{"compound": "2H-WSe2", "space_group": "P63/mmc", "observed": "volume = 20.26 Å³/atom (diffraction)", "method": "r2SCAN+D3", "volume [Å³/atom]": 21}
{"compound": "tetragonal palladium(II) selenide (PdSe)", "space_group": "P42/mbc", "observed": "volume = 19.50 Å³/atom (153 K, diffraction)", "method": "r2SCAN+rVV10", "volume [Å³/atom]": 20}
{"compound": "orthorhombic Rb4Ge(P2Se6)2", "space_group": "Pca21", "observed": "volume = 30.18 Å³/atom (293 K, diffraction)", "method": "rev-vdW-DF2", "volume [Å³/atom]": 30}
{"compound": "delta-TaN", "space_group": "Fm-3m", "observed": "TaN (P6/mmm): volume = 11.31 Å³/atom (diffraction)", "method": "DFT-PBEsol", "volume [Å³/atom]": 10}
{"compound": "cubic sodium chlorate", "observed": "volume = 14.05 Å³/atom (diffraction)", "method": "BLYP", "volume [Å³/atom]": 16}
{"compound": "monoclinic cobalt diphosphide (CoP2)", "space_group": "P21/c", "method": "revPBE", "volume [Å³/atom]": 13}
{"compound": "monoclinic phosphorus pentaselenide (P2Se5)", "space_group": "P21/c", "observed": "volume = 26.97 Å³/atom (295 K, diffraction)", "method": "rev-vdW-DF2", "volume [Å³/atom]": 26}
{"compound": "PdH", "space_group": "Fm-3m", "observed": "volume = 8.12 Å³/atom (diffraction)", "method": "OFR2", "volume [Å³/atom]": 8}